Calculated properties

| Compound | Space group | System | Functional | Remark | Result | measured |
|---|---|---|---|---|---|---|
| IrSc6O12 | R-3, #148 | temperature: 300, mass of: Ir, mass: 45.0 | Boltzmann equation in r²SCAN, with Ir's mass set to 45 | - | average frequency-normalised phonon broadening at room temperature from Boltzmann transport in r2SCAN with a modified mass for one element 2.13 %; wave-like tunneling fraction of the lattice thermal conductivity at room temperature from the Boltzmann transport equation in r2SCAN with the mass of one element altered 12.43 %; four-phonon contribution to the total scattering rate of heat-carrying phonons at room temperature with one element's mass modified (BTE, r2SCAN) 15.9 %; mean free path Λ_50 at which the normalized cumulative κ_lat reaches 0.5 (r²SCAN BTE, one element's mass modified, T = 300 K) 39.6 nm | - |
| Zn5Ca | P6/mmm, #191 | - | isotropic Eliashberg theory in r²SCAN | - | superconducting transition temperature from isotropic Eliashberg theory 0.5 K | - |
| Zn8Cu5 | I-43m, #217 | - | DFT (r2SCAN) | - | heat of formation -0.1 eV atom⁻¹ | formation enthalpy -158 kJ/mol (298 K) |
| HfSiS | P4/nmm, #129 | (001) surface plane | DFT (r2SCAN) | - | work function φ 4.7 eV | - |
| CaCu5-type YCu5 | P6/mmm | - | DFT (r2SCAN) | - | atomic volume 15 Å³/atom | volume 14.81 Å³/atom (diffraction) |
| CuSrF4 | I4/mcm, #140 | - | DFT (r2SCAN) | - | atomic volume 14 Å³/atom | volume 14.16 Å³/atom (diffraction) |
| Ta2Be3Zn | P63/mmc | (20-21) surface | r²SCAN+rVV10 | - | surface energy per unit area 2.9 J/m2 | - |
| Y3Bi2Te | Immm | wavelength: 1550, thickness: 10 | DFT (r2SCAN) | - | reflectance contrast between polarisations at 1550 nm 1 points | - |
| Ba2GeTe2Se2 | P2_1/m, #11 | - | r²SCAN+rVV10 | - | atomic volume 34 Å³/atom | volume 33.13 Å³/atom (diffraction) |
| InNiDy | P-62m, #189 | - | DFT (r2SCAN) | - | density ρ 9.40 g/cc; E_compound − E_competing phases 5 meV per atom; density of states at the Fermi level 0.91 per eV per atom | - |
| GaSc4S2 | Cmcm, #63 | - | DFT (r2SCAN) | - | magnetization M 0.0 μB/atom | - |
| Ga2Cu2Er | P4/nmm, #129 | - | DFT (r2SCAN) | - | density ρ 8.75 g/cc; E_compound − E_competing phases 8 meV per atom; density of states at the Fermi level 0.44 per eV per atom | - |
| W13Ti3 | Amm2, #38 | - | DFT (r2SCAN) | - | density ρ 16.61 g/cc; E_compound − E_competing phases 29 meV per atom; cohesive energy E_c 7.41 eV atom⁻¹; density of states at the Fermi level 0.56 per eV per atom | - |
| Ca3VN3 | Cmcm | - | HSE06, on the structure from r²SCAN | - | optical dielectric constant ε_∞ calculated with HSE06 6.33 | - |
| Nb5Ge3 | I4/mcm | (211) surface | DFT (r2SCAN) | - | surface energy per unit area 2.1 J/m2 | - |
| Ba3Ge2B6O16 | P-1, #2 | (011) surface plane | DFT (r2SCAN) | - | VBM depth below vacuum 6.5 eV | - |
| GaInZn3O6 | R3m, #160 | - | DFT (r2SCAN) | - | bulk modulus B 167 GPa | - |
| Sc5SiSe4 | I4/m, #87 | - | r²SCAN, from the optical spectrum | - | Drude plasma frequency 4.08 eV | - |
| InY2S | P6_3/mmc, #194 | - | DFT (r2SCAN) | - | atomic volume 25 Å³/atom | - |
| Sn2Ti5C3 | R-3m, #166 | - | DFT (r2SCAN) | - | modulus of rigidity (G) 114 GPa; Young's modulus E 277 GPa | - |
| LaKTe2 | R-3m, #166 | - | phonons at Γ and the response to a field (r²SCAN+rVV10) | - | static dielectric constant ε_s (AMSET input) 11.6; effective phonon energy for polar optical scattering 20 meV | - |
| Nb2CoMg2O8 | C2/c, #15 | - | Boltzmann equation in r²SCAN+U | without scattering by spins | κ_L,max/κ_L,min at room temperature from the r²SCAN+U phonon BTE 1.43; lattice thermal conductivity along the least conductive direction at room temperature (BTE, r2SCAN+U) 4.47 W/m-K; r2SCAN+U direction-averaged lattice thermal conductivity κ_L at room temperature 5.23 W/m-K | - |
| CaAsP2 | P-1, #2 | - | DFT (r2SCAN) | - | heat of formation -0.7 eV atom⁻¹ | - |
| Ruddlesden-Popper TiSr2O4 | I4/mmm, #139 | temperature: 300 | hybrid DFT (HSE06) | - | BTE-predicted c-direction phonon thermal conductivity κ_ph at room temperature in HSE06 4.67 W/m-K | TiSr2O4 (I4/mmm): thermal conductivity 2.9 W/(m K) (film, 200 nm, along c, 295 K, time-domain thermoreflectance) |
| Sc8C3N | R-3m | (0001) surface | DFT (r2SCAN) | - | work function φ 4.3 eV | - |
| CuHg2AlTe4 | I-4 | - | hybrid DFT (HSE06) | - | calculated energy gap 1.0 eV | - |
| Ga3Co13 | Amm2, #38 | - | r²SCAN, for the best-conducting or the mean polarisation | - | first plasmon energy E_p (best-conducting or mean polarisation) 16.95 eV | - |
| Zn5Se4S | R3m | - | r²SCAN+rVV10 | - | heat of formation -0.8 eV atom⁻¹ | - |
| Zn2Si2SbAs3 | C2 | (10-1) surface | DFT (r2SCAN) | - | surface energy per unit area 0.8 J/m2 | - |
| In2Pt2Sc | P-3m1, #164 | (01-12) surface plane | r²SCAN+rVV10 | - | surface energy per unit area 1.5 J/m2 | - |
| InAsO3 | R3m, #160 | - | PBE0 | - | magnetization M 0.0 μB/atom | - |
| ZnIr3Sm3 | Cmcm, #63 | - | DFT (r2SCAN) | 4f moments left out | magnetization M 0.0 μB/atom | - |